Calculated properties

Mo₃NbS₂Se₆ (space group P3m1) was studied in r²SCAN+D3(BJ), where its reflectance at 589 nm equals 40.04 %, its RI at 589 nm equals 4.342, its extinction coefficient at 589 nm equals 0.654, its RI at 193 nm equals 1.470 and its extinction coefficient at 193 nm equals 2.264.
Within SevenNet-0 (machine-learned potential), Mo7Co (space group R-3m) (remark: not the ground state; without LO-TO splitting) is found to have a top zone-centre optical mode of 194 cm⁻¹.
PtHf₈ (space group I4/mmm) was studied in DFT-r2SCAN, where its D_calc equals 14.37 g/cm3, its average nearest-neighbour interatomic distance equals 2.952 Å, its unit-cell edge length a equals 10.68 Å, its c-axis lattice parameter equals 3.291 Å and its average Hf-site bond length (first coordination sphere) equals 3.148 Å.
Within MACE-MPA-0 (machine-learned potential), Mn3Fe3PdNi (space group Cmme) is found to have an E_form of 0.1 eV atom⁻¹.
Experiment gives GdKTe2 (R-3m) a = 4.497 Å (single crystal, single-crystal X-ray diffraction). GdKTe₂ (space group R3̄m) was studied in DFT-PBEsol, where its unit-cell edge length a equals 4.461 Å, its c-axis lattice parameter equals 24.27 Å, its D_calc equals 5.377 g/cm3 and its average nearest-neighbour interatomic distance equals 3.188 Å.
Within rVV10, CCl4 (space group C2/c) is found to have a calculated electronic band gap of 4.0 eV.
MoCs₂I₃Br₃ (space group P3̄m1) (biaxially strained by -1% in the (0001) plane) was studied in DFT-r2SCAN, where its average DOS within approximately ±0.4 eV of the Fermi level equals 0.483 states/eV per atom, its spin polarization around the Fermi energy equals 76.06 %, its highest spin moment of any atom equals 1.909 μ_B, its elastic strain energy equals 1.022 meV/atom and its avg. in-plane stress (+ = tension) equals -0.351 GPa.
NaNbO3 (space group Pm-3m) (at 4 GPa) was studied in WC (remark: without LO-TO splitting), where its top zone-centre optical mode equals 563 cm⁻¹.
CaGeBr₆ (space group Fm3̄m) (in the unit cell of SrGeBr₆) was studied in HSE12, where its calculated minimum vertical band gap equals 1.242 eV.
Within DFT-PBEsol, Cu₃NiPt₄ (space group P4/mmm) (-1.5% [100] uniaxial strain) is found to have an average DOS within approximately ±0.2 eV of the Fermi level of 0.963 states/eV per atom, a spin polarization around the Fermi energy of -24.63 %, a highest spin moment of any atom of 0.762 μ_B, an elastic strain energy of 1.466 meV/atom and a uniaxial normal stress (compression negative) of -2.200 GPa.
ZnSnSeTe (space group Cc) was studied in DFT-PBEsol (remark: doubtful: the gap is so narrow that the bands may be crossed or inverted), where its calculated electronic band gap equals 0.1 eV.
Within DFT-r2SCAN, TlSe-type InGaSe2 (space group I4/mcm) (started as I4cm) is found to have a calculated electronic band gap of 0.0 eV.
Measurements on unstrained Cu4Ti3 (I4/mmm) find an ordered moment of 0.17 μB (single crystal, for Ti, 5 K, single-crystal neutron diffraction). Within DFT-PBEsol, Cu₄Ti₃ (space group I4/mmm) (-2.4% [001] uniaxial strain) is found to have an average DOS within approximately ±0.2 eV of the Fermi level of 0.557 states/eV per atom, a spin polarization around the Fermi energy of 3.86 %, a highest spin moment of any atom of 0.225 μ_B, an elastic strain energy of 4.085 meV/atom and a uniaxial normal stress (compression negative) of -3.987 GPa.
Within MACE-MPA-0 (machine-learned potential), Al₂In₂Cu₄S₆TeSe (space group P1) is found to have a volume per atom of 22 Å^3/atom.
Within DFT-PBEsol, 4H-Ag (space group P63/mmc) (-2% uniaxial strain along [0001]) (remark: doubtful: the k-mesh, or the interpolation on it, may be too coarse) is found to have an elastic strain energy of 3.587 meV/atom and a uniaxial normal stress (compression negative) of -3.052 GPa.
Within DFT-r2SCAN, stannite ZnAg₂SiSe₄ (biaxially strained by -1.5% in the (001) plane) is found to have an elastic strain energy of 2.251 meV/atom and an avg. in-plane stress (+ = tension) of -0.990 GPa.
Within DFT-PBEsol, Ga₂NiHf (space group Cmcm) is found to have a Debye temperature ΘD from the average sound velocity of 363.5 K.
Within DFT-PBEsol, Mg2ZnAs2 (space group Ibam) (+1.5% uniaxial strain along [001]) is found to have an elastic strain energy of 0.638 meV/atom and a uniaxial normal stress (compression negative) of 0.713 GPa.
Within DFT-r2SCAN, Pt₂BaB₂ (space group I4/mmm) is found to have an E_form of -0.4 eV atom⁻¹.
Within DFT-PBEsol, Ga₄Fe₅Mn (space group P4/mmm) (strained +3.38% in shear between [100] and [001]) (remark: doubtful) is found to have a distance from Fe to its farthest first-shell neighbor of 2.933 Å.
CoMn₃V₂ (space group R3̄m) was studied in SCAN, where its calculated electronic band gap equals 0.0 eV.
Fe₂SrO₆ (space group P3̄1m) was studied in DFT-r2SCAN (remark: not the ground state), where its total magnetic moment per atom equals 0.7 μ_B/atom.
Within revTPSS, HgLi₂SiS₂Se₂ (space group Fmm2) is found to have a volume per atom of 22 Å^3/atom.
Within DFT-PBEsol, BiScPb₂O₆ (space group Fm3̄m) is found to have a lowest zone-centre optic mode frequency (negative when imaginary) of -183.8 cm⁻¹.
Within DFT-r2SCAN, InAlGaPdIr₂Ta₃ (space group Pm) (-1.5% [001] uniaxial strain) is found to have a unit-cell edge length a of 7.566 Å, a lattice constant b of 2.938 Å, a c-axis lattice parameter of 7.472 Å, a D_calc of 14.27 g/cm3, an average nearest-neighbour interatomic distance of 2.656 Å and a shortest bond length from In to its first coordination sphere of 2.701 Å.
Be₂GeSiAs₄ (space group I4̄) was studied in DFT-HSE06, where its unit-cell edge length a equals 7.575 Å, its lattice constant b equals 10.72 Å, its c-axis lattice parameter equals 5.357 Å, its D_calc equals 4.516 g/cm3 and its average nearest-neighbour interatomic distance equals 2.285 Å.
Within DFT-HSE06, Ti₂ZrBa₃O₉ (space group Amm2) (biaxially strained by +1% in the (001) plane) is found to have a calculated electronic band gap of 3.5 eV.
Al₃MnY₃SiGe (space group P6̄) (spin-unpolarized) was studied in DFT-PBEsol, where its calculated electronic band gap equals 0.0 eV.
Nb₃TeBr₇ (space group P3m1) (in the unit cell of Nb₃TeI₇) was studied in RS-DDH, where its calculated electronic band gap equals 1.7 eV.
CuIrTi₂Hf₂ (space group P4/mmm) (biaxially strained by -2.4% in the (001) plane) was studied in DFT-r2SCAN, where its average DOS within approximately ±0.2 eV of the Fermi level equals 0.459 states/eV per atom, its elastic strain energy equals 13.68 meV/atom and its avg. in-plane stress (+ = tension) equals -5.398 GPa.
Within PET-OMAD-S (machine-learned potential), TiIrCu4 (space group F-43m) is found to have a bulk modulus B0 of 194 GPa.
Within PET-OMAD-S (machine-learned potential), Al₂GaInBAs₅ (space group Cm) is found to have a volume per atom of 22 Å^3/atom.